Calculated properties

LAK gives SiNb2N3 [P-3m1] a calculated E$_{gap}$ of 0.00 eV. HSE03 predicts that TiGe2O6 [C2] has a calculated E$_{gap}$ of 5.70 eV. LDA gives Al$_{2}$As$_{5}$In$_{4}$Sb [Cm] ((100) biaxial strain, ε$_{∥}$ = +2%, ε$_{⊥}$ = 0) a calculated E$_{gap}$ of 0.00 eV. r2SCAN+rVV10 predicts that 3R-NbS$_{2}$ [R3m] has a calculated E$_{gap}$ of 0.00 eV. Experimentally, NbS2 (2H, P63/mmc) has a band gap of 0 eV (a metal, no gap). LDA predicts that ordered Sc$_{0.5}$Al$_{0.5}$N [P3m1] (ε_[0001] = +1.5%, uniaxial) has a calculated E$_{gap}$ of 2.98 eV. PBE+D3 predicts that ordered AlP$_{0.5}$As$_{0.5}$ [P3m1] (under biaxial strain of -4.5% in the (11$\bar{2}$0) plane) has a calculated E$_{gap}$ of 0.78 eV. HSE06@PBE gives Ge$_{2}$HfO$_{8}$Zr [P422] (under biaxial strain of -1.2% in the (001) plane) a calculated E$_{gap}$ of 5.81 eV. GGA-PBEsol gives MoCrSi2 [P21] (-0.8% biaxial strain in the (001) plane) a calculated E$_{gap}$ of 0.00 eV. rVV10 gives Mn2CoNi [Pmmm] (at 12 GPa) a calculated E$_{gap}$ of 0.00 eV. PBE+D3 gives PbSi$_{3}$Sn$_{6}$ [Cm] a calculated E$_{gap}$ of 0.00 eV. r²SCAN gives Al$_{2}$O$_{6}$SrTi [P4/mmm] (cell parameters taken from SrAl$_{2}$HfO$_{6}$) a calculated E$_{gap}$ of 0.55 eV. GGA-PBE predicts that CGe$_{3}$Si$_{4}$ [Amm2] (ε_[100] = -1.5%, uniaxial) has a calculated E$_{gap}$ of 0.00 eV. PBE0@PBE predicts that Ba4Zr3SnO12 [P4/mmm] (+2% biaxial strain in the (001) plane, other dimensions held) has a calculated E$_{gap}$ of 4.85 eV. mBJ gives C$_{2}$HfSi [P6$_{3}$mc] (under biaxial strain of +0.8% in the (0001) plane) a calculated E$_{gap}$ of 1.90 eV. revPBE gives BiLi$_{2}$LuS$_{4}$ [C2/m] a calculated E$_{gap}$ of 2.11 eV. PBE+D3(BJ) predicts that O$_{2}$Si [P3$_{1}$21] (at a pressure of 9 GPa) has a calculated E$_{gap}$ of 6.31 eV. Experiment gives O2Si (hexagonal, P3121) at ambient pressure a band gap of 8.9 eV (direct). HSE03 gives O$_{2}$PbZn [P4mm] a calculated E$_{gap}$ of 2.53 eV. HSE06@PBE gives HgPbS$_{2}$ [R3m] a calculated E$_{gap}$ of 1.47 eV. HSEsol gives AlInN$_{3}$Sc [P2$_{1}$] a calculated E$_{gap}$ of 3.46 eV. HSE06@PBE predicts that MgN$_{4}$Si$_{2}$Zn [Pc] (at a pressure of 20 GPa) has a calculated E$_{gap}$ of 5.79 eV. r²SCAN predicts that C$_{2}$SiTi [P3m1] has a calculated E$_{gap}$ of 1.17 eV. HSEsol predicts that Cd4Hg2SeS5 [P3m1] (+3% biaxial strain in the (11-20) plane) has a calculated E$_{gap}$ of 0.79 eV. GGA-PBEsol predicts that berlinite (AlPO4) [P3221] (-1.5% uniaxial strain along [11-20]) has a calculated E$_{gap}$ of 5.68 eV. As measured, unstrained AlPO4 (phase not stated) has an optical gap of 8.1 eV. TPSS predicts that HfZr2N3 [P-3m1] has a calculated E$_{gap}$ of 0.00 eV. HSE06@PBE predicts that spinel CdGa$_{2}$O$_{4}$ [Fd$\bar{3}$m] (under biaxial strain of +0.5% in the (001) plane) has a calculated E$_{gap}$ of 3.25 eV. Measurements on unstrained CdGa2O4 (Fd-3m) find a band gap of 3.5 eV (powder, diffuse reflectance). r²SCAN gives B2 CuPd [Pm$\bar{3}$m] (at a pressure of 3 GPa) a calculated E$_{gap}$ of 0.00 eV. Measurements on CuPd (Pm-3m) at ambient pressure find a band gap of 0 eV (metallic, no gap). HSEsol gives B1 BaS a calculated E$_{gap}$ of 2.97 eV. As measured, BaS (Fm-3m) has a band gap of 4.0 eV. LDA gives F$_{4}$K$_{2}$Ni [I4/mmm] a calculated E$_{gap}$ of 1.28 eV. GGA-PBEsol predicts that ZrNb5N6 [P-6m2] has a calculated E$_{gap}$ of 0.00 eV. GGA-PBEsol predicts that PtNi3SiGe3 [Pm] (-2.4% biaxial strain in the (001) plane) has a calculated E$_{gap}$ of 0.00 eV. AM05 predicts that Bi$_{3}$Ni$_{2}$ [P$\bar{3}$m1] has a calculated E$_{gap}$ of 0.00 eV. r²SCAN gives CdCu3SnSiO8 [R3m] a calculated E$_{gap}$ of 0.97 eV.